formula	space group	system	method	remark	result	experiment
ordered SnSe1.75S0.25	R3m	-	MACE-MPA-0 (machine-learned potential)	-	volume 27.4 Å³ per atom	-
SnO2	P3221	-	PET-OMat-S+D3(BJ) (machine-learned potential)	-	volume 16.3 Å³ per atom	SnO2 (P42/mnm): volume = 11.92 Å³/atom (diffraction)
CoPd5	P-62m	biaxially strained by +2.25% in the (10-10) plane	DFT (r2SCAN)	doubtful: the cell isn't fully relaxed	net magnetic moment 0.64 μB per atom	-
Ac2NSeI	C2/m	-	mBEEF	-	mean electron effective mass 0.45 electron masses	-